DFT results

## SnO in Pmn2_1
r2SCAN+rVV10 results
unit-cell parameter a: 3.303 angstrom
lattice constant b: 5.763 angstrom
calculated density: 5.880 g/cm3
mean nearest-neighbour (NN) spacing: 2.117 angstrom
shortest bond length from O to its first coordination sphere: 2.117 angstrom
distance from O to its farthest first-shell neighbor: 2.127 angstrom
expt.: SnO (tetragonal, P4/nmm): density = 6.446 g/cm³ (273 K)

## W2Al in I4/mcm
r2SCAN results
average DOS within approximately ±0.2 eV of the Fermi level: 0.515 states/eV per atom
G_VRH: 119.4 GPa
modulus of elasticity (Hill average): 308.6 GPa
stiffness matrix element C11: 377.0 GPa
stiffness matrix element C12: 219.8 GPa
stiffness matrix element C13: 153.7 GPa

## Sb2Se2Te in R-3m, uniaxial [11-20] strain of -3%
r2SCAN+D3(BJ) results
average volume per atom: 28.5 Å³ per atom
expt.: unstrained Sb2Se2Te (R3m): volume = 28.79 Å³/atom (diffraction)

## RbPtO6Cl in P312, uniaxial [0001] strain of +0.5%
HSE06 results
calculated minimum vertical band gap: 3.425 eV